Computed values

GeK2S4Zn (I-4, #82) / HSE / calculated band gap 3.63 eV
silicon-doped BAs with a dopant concentration of 10^18.9 cm⁻³, annealed at 600 °C after growth at 825 °C, an anion share of 0 and a hydrogen partial pressure of 10^0 bar / HSE06 (33% exact exchange in cubic BN) defect energies in mass action (remark: in holes, at the solubility limit) / log10 of the doping limit per cm³ 18.35
CI2Sc2 (R-3m, #166) / r²SCAN+rVV10 / net magnetic moment 0.00 μB per atom
alpha-Al2BaGe2 / r²SCAN / volume 24.1 Å³ per atom [expt.: volume = 23.98 Å³/atom (diffraction)]
Na2BaV4N8 (I4/mmm) / r²SCAN / density 4.10 g/cm³ / energy above competing phases 13 meV/atom / cohesive energy 5.08 eV/atom
CsHN2Si (Immm, #71) / r²SCAN+rVV10 / formation energy -0.82 eV per atom
Ge: germanium with 1 O, 2 P and 1 H added, and 2 Ge removed, in charge state +1, structure df5bdb / PBEsol / energy from the start 0.47 eV
TiN/(AlN)_9/GaN at ε = −2.4% with In in layer 3 of the channel / GGA-PBEsol (remark: planes in order from the GaN) / sheet density 18.3 10¹²/cm² / mean barrier height 1.94 eV / least buckling of a nitride plane 0.60 Å / depth of the electron gas 5.76 Å / subband splitting 1.18 eV
In2O10Te2Zn (P-42_1m, #113) / HSE06+D3 / calculated least direct gap 1.85 eV / density 6.76 g/cm³ / energy above competing phases 36 meV/atom
Ga2MgO4 (R3m, #160) / r²SCAN / density 5.23 g/cm³ / cohesive energy 5.04 eV/atom [expt.: Ga2MgO4 (spinel, Fd-3m): density = 5.298 g/cm³ (X-ray density)]
Rb3Cd2Br2F5 (I4/mmm) / GGA-PBEsol / volume 21.5 Å³ per atom
Pd(100)|MgO|NiO|MgO at +1.5% strain / PBE / work function 3.34 eV / ordering energy 162 meV / film's stress -13.4 N/m / work of separation 0.884 J/m²